First-principles data

crystal & space group & system & method & remark & result & experiment \\
\hline
LiCl & P63/mmc & - & RPBE+D3 & - & volume 17.2 Å³ per atom & LiCl (Fm-3m): volume = 17.00 Å³/atom (diffraction) \\
Mo$_2$STe$_3$ & Imm2 & +0.5% biaxial strain in the (010) plane & HSE06 hybrid DFT & - & calculated band gap 0.89 eV & - \\
niobium(IV) oxide & I4$_1$/amd & +1.5% uniaxial strain along [001] & MACE-MPA-0 (machine-learned potential) & - & volume 13.0 Å³ per atom & unstrained NbO2 (I41/a): volume = 11.71 Å³/atom (diffraction) \\
6H-carborundum & P6$_3$mc & +3% biaxial strain in the (0001) plane & GLLB-SC & - & calculated band gap 3.16 eV & unstrained SiC (6H, P63mc): band gap = 3.03 eV (0 K, indirect) \\
Al$_2$O$_6$ScY & I-42m & at 5 GPa & DFT-LDA & - & calculated band gap 2.97 eV & - \\
Al$_5$As$_4$Sb & R3m & - & MACE-MPA-0 (machine-learned potential) & - & elastic constant C44 28.05 GPa; Poisson's ratio (Hill average) 0.315; Vickers hardness (empirical estimate) 4.765 GPa; longitudinal speed of sound in a polycrystal 5.554 km/s; transverse speed of sound in a polycrystal 2.890 km/s; elastic Debye temperature 331.7 K & - \\
Al$_6$NbW & P4/mmm & at 8 GPa & rev-vdW-DF2 & - & volume 14.7 Å³ per atom & - \\
MnNi$_2$O$_3$ & P-3m1 & - & DFT (PBE) & - & net magnetic moment 1.28 μB per atom & - \\
CoFeNi$_2$ & Pmmm & -3% biaxial strain in the (001) plane & SevenNet-l3i5 (machine-learned potential) & - & energy relative to the unstrained cell 24.39 meV/atom; mean in-plane stress, positive in tension -12.20 GPa & - \\
Au3Sn3Si & Cm & - & PET-OMat-S (machine-learned potential) & - & formation energy -0.08 eV per atom & - \\
Ca$_6$GeO$_2$Sn & P4/mmm & +2.4% biaxial strain in the (001) plane, other dimensions held & PBE+D3(BJ) & - & energy relative to the unstrained cell 10.71 meV/atom; mean in-plane stress, positive in tension 3.241 GPa & - \\
PtNiSi2 & Pmn21 & +2.25% shear strain between [010] and [100] & DFT (PBE) & - & mean distance to the nearest neighbour 2.362 Å; shortest distance from Pt to its first shell of neighbours 2.362 Å; longest distance from Pt to its first shell of neighbours 2.837 Å & - \\
face-centered cubic platinum & - & -0.5% biaxial strain in the (001) plane & MEAM (force field) & - & volume 15.0 Å³ per atom & unstrained Pt (Fm-3m): volume = 15.08 Å³/atom (diffraction) \\
Hf$_3$O$_8$V & Pmmm & - & vdW-DF-cx & - & net magnetic moment 0.08 μB per atom & - \\
Cd$_4$Te$_5$Zn & R3m & - & PET-MAD-S 1.6 (machine-learned potential) & - & formation energy -0.57 eV per atom & - \\
defect chalcopyrite ZnGa2S4 & I-4 & - & SCAN & - & hole mass (harmonic mean over directions) 0.484 m_e & - \\
NaCl-type gallium(III) arsenide & - & - & DFT-LDA & - & bulk modulus 87 GPa & GaAs (cubic, F-43m): bulk modulus = 75 GPa \\
BSi$_6$V$_{10}$ & P-31m & - & DFT (PBE) & - & largest spin moment on one atom 0.000 μB & - \\
palladium disulfide & Pa-3 & on the lattice of PdSe2 & PET-MAD-S 1.6 (machine-learned potential) & without LO-TO splitting & highest zone-center phonon frequency 435 cm⁻¹ & PdS2 (Pbca): highest zone-centre phonon = 482 cm⁻¹ (film, 10 nm, polarized Raman) \\
CrFeSb$_2$ & P-3m1 & - & r2SCAN meta-GGA & - & net magnetic moment 1.14 μB per atom & - \\
Sc2MnAlO6 & P4/mmm & at 8 GPa & DFT (PBEsol) & - & density of states within about 0.2 eV of the Fermi level 0.287 states/eV per atom; spin polarisation near the Fermi level -65.09 %; largest spin moment on one atom 1.817 μB & - \\
ferric oxychloride & - & freestanding sheet & r2SCAN meta-GGA & not the ground state; doubtful & mean in-plane Young's modulus of the sheet 107.8 N/m & - \\
GeSi$_9$ & I-4m2 & -0.8% uniaxial strain along [100] & SevenNet-l3i5 (machine-learned potential) & - & volume 20.7 Å³ per atom & - \\
vanadium oxyphosphate & C2/c & - & WC & - & calculated smallest direct gap 1.300 eV & - \\